RbNaH2O2 (space group Pm) (+3% biaxial strain in the (001) plane) was studied in PBE0, where its computed band gap Eg equals 4.81 eV. InAl3AsBi3 (space group Cm) was studied in PET-OMat-S (machine-learned potential) (remark: without LO-TO splitting), where its maximum zone-center phonon frequency (no LO-TO splitting) equals 323 cm⁻¹. TaNb3Si3Ge (space group Pm) (-1.2% uniaxial strain along [001]) was studied in PBEsol, where its cell volume per atom equals 16.0 A^3/atom. Ta2W3Ge2Si8 (space group Fmm2) (+3% biaxial strain in the (001) plane, other dimensions held) was studied in r²SCAN, where its average distance from each atom to its closest neighbor equals 2.640 angstrom, its distance from tantalum to the closest atom in its first coordination shell equals 2.681 angstrom and its maximum distance from Ta to its first-shell neighbors equals 2.749 angstrom. Within r²SCAN, CuScCl4 (space group #10) is found to have a computed lowest direct bandgap of 0.649 eV. Within LDA, InAlO3 (space group #194) (+1% biaxial strain in the (10-10) plane) is found to have a ΔE vs. the undeformed cell of 1.940 meV/atom and an avg. in-plane stress (+ = tension) of 3.157 GPa. MoSi2-type Au2Al (-3% uniaxial strain along [001], other dimensions held) was studied in revPBE, where its density of states N(E) averaged over approximately EF ± 0.2 eV equals 0.247 states/eV per atom and its average band velocity magnitude at EF equals 11.32 10⁵ m/s. Ta2Al3C4 (space group P63/mmc) (at 2.5 GPa) was studied in PET-OMat-S (machine-learned potential), where its cell volume per atom equals 11.2 A^3/atom. CsAu3O2 (space group #164) (-0.75% biaxial strain in the (10-10) plane) was studied in PBE, where its harmonic mean of the directional hole effective masses equals 0.626 m_0, its ΔE vs. the undeformed cell equals 0.229 meV/atom and its avg. in-plane stress (+ = tension) equals -0.080 GPa. AgScS2 (space group R3m) was studied in PBE, where its ΔHf equals -1.22 eV/atom. α-cristobalite SiO2 (space group #92) was studied in BKS (force field), where its energy per atom referenced to the P6222 structure equals 45.38 meV/atom. Within PBEsol, Nb3ZrO8 (space group I-42m) (-1.5% biaxial strain in the (110) plane) is found to have a ΔE vs. the undeformed cell of 11.18 meV/atom and an avg. in-plane stress (+ = tension) of -0.623 GPa. Within PBEsol, Ga2PN (space group Ima2) (Ima2 order) is found to have a cell volume per atom of 15.5 A^3/atom. Within PBE+D3(BJ), SnMoS4 (space group #187) is found to have a ΔHf of -0.54 eV/atom. Within PBEsol, Zn2HfSiO6 (space group #14) (remark: doubtful) is found to have a harmonic mean of the directional hole effective masses of 1.699 m_0. Pb2HfZrO6 (space group #225) was studied in r²SCAN (remark: without LO-TO splitting), where its maximum zone-center phonon frequency (no LO-TO splitting) equals 849 cm⁻¹. Within r²SCAN, LaTiPt2 (space group #225) (remark: not the ground state) is found to have a net magnetic moment μ of 0.44 Bohr magnetons per atom. Within PBE, InGaPAs (space group #160) (+0.75% biaxial strain in the (0001) plane) (remark: without LO-TO splitting) is found to have a maximum zone-center phonon frequency (no LO-TO splitting) of 322 cm⁻¹. Within PBE+D3(BJ), GeSiC2 (space group #187) (+0.75% biaxial strain in the (0001) plane) is found to have a cell volume per atom of 14.7 A^3/atom. Pb2WO5 (space group Pnma) was studied in revTPSS (remark: doubtful: it includes the strain energy of another functional's geometry), where its ΔHf equals -1.63 eV/atom. AlB5N4P2 (space group #8) was studied in LDA, where its computed band gap Eg equals 0.17 eV. When K2PtC2 (P-3m1) is measured, a = 5.123 Å (298 K, neutron powder diffraction). Within r²SCAN, K2PtC2 (space group #164) is found to have a mass per unit volume of 4.161 g/cc, an average distance from each atom to its closest neighbor of 2.103 angstrom, a lattice parameter a of 5.134 angstrom, a c-axis lattice parameter of 5.197 angstrom and an average nearest-neighbor distance at the 9-coordinate K site of 3.256 angstrom. As measured, unstrained TiFe2 (MgZn2 type (C14), P63/mmc) has a = 4.81, c = 7.85 Å (37 at.% Ti). hexagonal Laves phase TiFe2 (-1.6% biaxial strain in the (0001) plane) was studied in LDA, where its lattice parameter a equals 4.513 angstrom, its c-axis lattice parameter equals 7.659 angstrom, its mass per unit volume equals 7.844 g/cc, its average distance from each atom to its closest neighbor equals 2.375 angstrom, its distance from titanium to the closest atom in its first coordination shell equals 2.655 angstrom and its maximum distance from Ti to its first-shell neighbors equals 2.808 angstrom. WMoS4 (space group #187) (-1% biaxial strain in the (0001) plane) was studied in PBE+D3(BJ), where its lattice parameter a equals 3.119 angstrom, its c-axis lattice parameter equals 12.14 angstrom, its mass per unit volume equals 6.626 g/cc, its average distance from each atom to its closest neighbor equals 2.397 angstrom, its distance from tungsten to the closest atom in its first coordination shell equals 2.401 angstrom and its maximum distance from W to its first-shell neighbors equals 2.401 angstrom. BaSrTi2O6 (space group #123) (+0.75% uniaxial strain along [001]) was studied in PBE (remark: doubtful), where its harmonic mean of the directional hole effective masses equals 1.181 m_0. TaInS2 (space group P-6m2) was studied in PW91, where its ΔHf equals -0.97 eV/atom. Within LDA, MnNiSeTe (space group #156) (on the lattice of MnZnSeTe) (remark: doubtful) is found to have a density of states N(E) averaged over approximately EF ± 0.2 eV of 0.581 states/eV per atom, an average band velocity magnitude at EF of 3.097 10⁵ m/s, a spin polarisation near the Fermi level of 36.84 % and a maximum local spin moment of 3.861 μ_B. Within AM05, a freestanding sheet of Sb6STe8 (+0.8% biaxial strain in its plane) is found to have a VBM depth below vacuum of 5.00 eV. Within PBEsol, Fe2PtNi9 (space group Cmmm) (-0.8% uniaxial strain along [100]) is found to have a lattice parameter a of 4.964 angstrom, a length of lattice vector b of 15.00 angstrom, a c-axis lattice parameter of 3.524 angstrom, a mass per unit volume of 10.57 g/cc, an average distance from each atom to its closest neighbor of 2.440 angstrom and a distance from platinum to the closest atom in its first coordination shell of 2.482 angstrom. CuAu-type InGaAs2 (+1.5% biaxial strain in the (001) plane, other dimensions held) was studied in PBE, where its ΔE vs. the undeformed cell equals 4.139 meV/atom and its avg. in-plane stress (+ = tension) equals 1.685 GPa. pyrite-type ZnSe2 (space group #205) was studied in PBE0@PBE, where its computed band gap Eg equals 2.30 eV. Cd4SSe2Te (space group #6) (-1% biaxial strain in the (001) plane) was studied in LDA, where its cell volume per atom equals 27.9 A^3/atom.